DFT results

Formula & Space group & System & experimental value & Functional & Remark & Top optical phonon [cm-1] \\
\hline
Sn2PbBi2 & I4/mmm & - & - & PET-OMat-S (machine-learned potential) & without LO-TO splitting & 130 \\
La$_{4}$Au$_{3}$Li & Pmm2, no. 25 & - & - & r2SCAN & without LO-TO splitting & 333 \\
La$_{2}$CrCo$_{3}$P$_{4}$ & P-4m2, no. 115 & - & - & MACE-MPA-0 (machine-learned potential) & without LO-TO splitting & 312 \\
PtZn7Cd & Fmm2 & - & - & PBEsol & without LO-TO splitting & 188 \\
Fe$_{5}$CoPd$_{6}$ & Immm, no. 71 & - & - & PET-OMat-S (machine-learned potential) & without LO-TO splitting & 231 \\
Li2SiO3 & Cmc21 & +3.6% uniaxial strain along [010] & - & PBEsol & without LO-TO splitting & 1002 \\
Rb2CdSnTe4 & I-42m & - & - & PBEsol & without LO-TO splitting & 187 \\
LuPo & P6$_{3}$/mmc, no. 194 & - & - & PET-MAD-S 1.6 (machine-learned potential) & without LO-TO splitting & 122 \\
Ag$_{9}$Al$_{5}$Cd & R3, no. 146 & - & - & PET-OMAD-S (machine-learned potential) & without LO-TO splitting & 292 \\
Hg$_{3}$SnPb$_{2}$As$_{3}$Sb$_{3}$ & Cm, no. 8 & - & - & PET-MAD-S 1.6 (machine-learned potential) & without LO-TO splitting & 214 \\
dhcp Al & - & - & - & r2SCAN & without LO-TO splitting & 344 \\
Ni$_{3}$Ag & Pmm2, no. 25 & - & - & PBEsol & without LO-TO splitting & 277 \\
Pb3HgS4 & P4/mmm & - & - & PET-OMAD-S (machine-learned potential) & without LO-TO splitting & 251 \\
low quartz (SiO$_{2}$) & - & - & highest zone-centre phonon = 1157 cm⁻¹ (1.5 K, infrared reflectivity fit) & PBEsol & without LO-TO splitting & 1140 \\
ZnInPTe & R3m, no. 160 & - & - & PET-OMAD-S (machine-learned potential) & without LO-TO splitting & 316 \\
HfWTi$_{2}$Si$_{4}$ & Pmm2, no. 25 & - & - & HISS & without LO-TO splitting & 454 \\
Au$_{6}$In$_{2}$Sn & C2/m, no. 12 & - & - & PBEsol & without LO-TO splitting & 147 \\
Al$_{3}$PAs$_{2}$ & I-4m2, no. 119 & - & - & PBEsol & without LO-TO splitting & 423 \\
CdMg$_{5}$ & P-62m, no. 189 & - & - & PET-MAD-S 1.6 (machine-learned potential) & without LO-TO splitting & 260 \\
Mn4Ni5 & I4/mmm & - & - & MEAM (force field) & not the ground state; without LO-TO splitting & 268 \\
SrPd$_{2}$Pb$_{2}$ & P4/nmm, no. 129 & - & - & HSE06 & without LO-TO splitting & 150 \\
WCo2Ni & I-4m2 & - & - & SevenNet-l3i5 (machine-learned potential) & without LO-TO splitting & 272 \\
Sr$_{2}$LiAl$_{7}$ & P-4m2, no. 115 & - & - & MACE-MPA-0 (machine-learned potential) & without LO-TO splitting & 346 \\
MgSnF$_{6}$ & P312, no. 149 & - & - & PBEsol+D3(BJ) & without LO-TO splitting & 571 \\
Au$_{2}$WS$_{4}$ & I-42m, no. 121 & - & - & r²SCAN+rVV10 & without LO-TO splitting & 438 \\
MnCuSi$_{2}$ & P2$_{1}$, no. 4 & - & - & PET-OMat-S (machine-learned potential) & without LO-TO splitting & 444 \\
C$_{4}$H$_{10}$N$_{2}$S$_{4}$ & P2$_{1}$/c, no. 14 & - & - & vdW-DF3-opt2 & without LO-TO splitting & 3300 \\
NbCoSi & R-3m & - & - & SevenNet-l3i5 (machine-learned potential) & without LO-TO splitting & 352 \\
C$_{14}$H$_{16}$N$_{2}$O$_{6}$ & P-1, no. 2 & - & - & r²SCAN+D3(BJ) & without LO-TO splitting & 3631 \\
ZrIrAl & P-62m, no. 189 & - & - & PBEsol & without LO-TO splitting & 352 \\
Ti4PbSiN2 & P-6m2 & - & - & PET-OMat-S (machine-learned potential) & without LO-TO splitting & 547 \\
FeNiAl2 & P4/mmm & - & - & EAM (force field) & without LO-TO splitting & 278 \\